Task: estimate the DFT-r2SCAN result for CdGa2SiP4 (space group I-4).
Answer: average volume per atom 20.8 A^3/atom

Q: What does DFT-r2SCAN give for Zn3Ni4Co2Ta3 (space group No. 164)?
A: The average volume per atom is 12.9 A^3/atom.

Q: What does DFT-r2SCAN give for LiO2 (space group No. 194)?
A: The average volume per atom is 9.0 A^3/atom.
Experiment gives LiO2 (Fm-3m) a volume of 8.59 Å³/atom (diffraction).

Q: What does r2SCAN+U give for W4SiO12 (space group No. 15)?
A: The average volume per atom is 17.4 A^3/atom.

Task: estimate the DFT-HSE06 result for SnZr3O8 (space group No. 1).
Answer: average volume per atom 11.8 A^3/atom

Q: What does DFT-r2SCAN give for Rb2KAg9Au6 (space group Cmmm)?
A: The average volume per atom is 22.1 A^3/atom.

Task: estimate the r2SCAN+rVV10 result for Ba3P (space group No. 193).
Answer: average volume per atom 55.4 A^3/atom

Task: estimate the r2SCAN+rVV10 result for Mg4CuAg3Sb4 (space group I-4c2).
Answer: average volume per atom 21.6 A^3/atom